First-principles data

According to HSE, CrTi2NbN4 (space group Cm) (two-up, one-down spin sequence) has a calculated band gap of 0.00 eV. According to B3PW91, C8H6F3NO (space group P-1) (under 4.5 GPa pressure) has a calculated band gap of 4.45 eV. According to HSE, Ba4P2S (space group Fd-3m) has a calculated band gap of 1.80 eV. At the r²SCAN+SOC level, Fr3HCl2 (space group P-3m1) shows a calculated band gap of 3.05 eV. According to HSE, TaMoN (space group P4/nmm) (at 6 GPa) has a calculated band gap of 0.00 eV. At the optB86b-vdW level, Nb7Mo (space group P4/mmm) (+0.75% (110) biaxial strain) shows a calculated band gap of 0.00 eV. At the HSE level, tin carbide (space group R3m) shows a calculated band gap of 1.73 eV. According to PBEsol+D3(BJ), Cd3Hg3S2Te4 (space group P3m1) has a calculated band gap of 0.00 eV. According to optB88-vdW, Cs2TeCl4Br2 (space group I4/mmm) has a calculated band gap of 2.01 eV. At the HSE level, In3GaN3Sb (space group P3m1) shows a calculated band gap of 0.00 eV. At the HSE level, zirconium dodecaboride (space group Fm-3m) (+1.2% (111) biaxial strain) shows a calculated band gap of 0.00 eV. Experimentally, unstrained ZrB12 (Fm-3m) has a band gap of 0 eV (a metal, no gap). At the GGA-PBEsol level, Nb3Au2 (space group I4/mmm) shows a calculated band gap of 0.00 eV. According to SCAN0, CuPO3 (space group P4_2/mnm) has a calculated band gap of 3.28 eV. According to PBEsol+DMFT, TiSeS4 (space group P2/m) has a calculated band gap of 0.45 eV. At the GLLB-SC level, ordered Al0.75Ga0.25PS3Se (space group P1) shows a calculated band gap of 3.63 eV. According to revTPSS, cubic double perovskite Ba2BiTaO6 has a calculated band gap of 2.56 eV. Experimentally, Ba2BiTaO6 (R-3) has a band gap of 3.2 eV (film, 40 nm, optical absorption). At the r²SCAN+SOC level, Sr2Ni6Sn (space group C2/m) shows a calculated band gap of 0.00 eV. At the optB88-vdW level, Sc4Au3Zn (space group P4/mmm) shows a calculated band gap of 0.00 eV. According to r²SCAN0, LaCuCdAs2 (space group P3m1) has a calculated band gap of 1.44 eV. At the HSE level, Cu3AgNb4O12 (space group P1) (under 2.5 GPa pressure) shows a calculated band gap of 1.94 eV. At the r²SCAN level, ordered ScTe0.5Se0.5 (space group P1) shows a calculated band gap of 0.00 eV. According to r²SCANh, MgGeZnSe3 (space group P3m1) (under 0.5 GPa pressure) has a calculated band gap of 0.63 eV. According to HSE, NaRuO3 (space group R-3c) (remark: not the ground state) has a calculated band gap of 0.00 eV. At the optB86b-vdW level, C3Br6 (space group P-1) shows a calculated band gap of 2.19 eV.